Calculated properties

crystal  space group  system  functional  remark  highest phonon wavenumber at q = 0 (without LO–TO splitting) [cm^-1]  lab value
zinc-blende InAs  F-43m  uniaxially strained by -1% along [111]  DFT (PBE)  without LO-TO splitting  204  unstrained InAs (F-43m): highest zone-centre phonon 217 cm⁻¹ (at room temperature, by Raman scattering)
cubic AgGa  Pm-3m  in the unit cell of IrGa  WC  without LO-TO splitting  194  -
monoclinic AgMgHBr2  P2/m  -  MACE-MPA-0 (machine-learned potential)  without LO-TO splitting  1403  -
Ni8Ge3Si5  Cm  -  PET-OMat-S (machine-learned potential)  without LO-TO splitting  384  -
cubic Ba2AsTaO6  Fm-3m  -  DFT-LDA  without LO-TO splitting  793  -
Na2SO4-V  -  -  PBE+D3(BJ)  without LO-TO splitting  1092  highest zone-centre phonon 1154 cm⁻¹ (thenardite, Raman spectroscopy)
trigonal HfTe2  P-3m1  (0001) biaxial strain, ε_∥ = +2%, ε_⊥ = 0  rev-vdW-DF2  without LO-TO splitting  165  -
half-Heusler TiPtGe  -  (111) plane strained biaxially by -0.5%  r2SCAN meta-GGA  without LO-TO splitting  252  -